V3As2 (P4/m): theory against experiment

Lattice constant a. Calculations give 9.318 Å with PBEsol. Experiment gives 9.413 Å (single crystal, X-ray diffraction).

Volume. Calculations give 14.64 Å³/atom with PBE, 14.7 Å³/atom with BEEF-vdW, 14.69 Å³/atom with SevenNet-l3i5 (machine-learned potential), 14.11 Å³/atom with PBEsol, 14.66 Å³/atom with CHGNet 0.3.0 (machine-learned potential) and 15.08 Å³/atom with r2SCAN. Measurements give 14.78 Å³/atom (diffraction).

Lattice constant c. Calculations give 3.25 Å with PBEsol. Experiment gives 3.336 Å (single crystal, X-ray diffraction).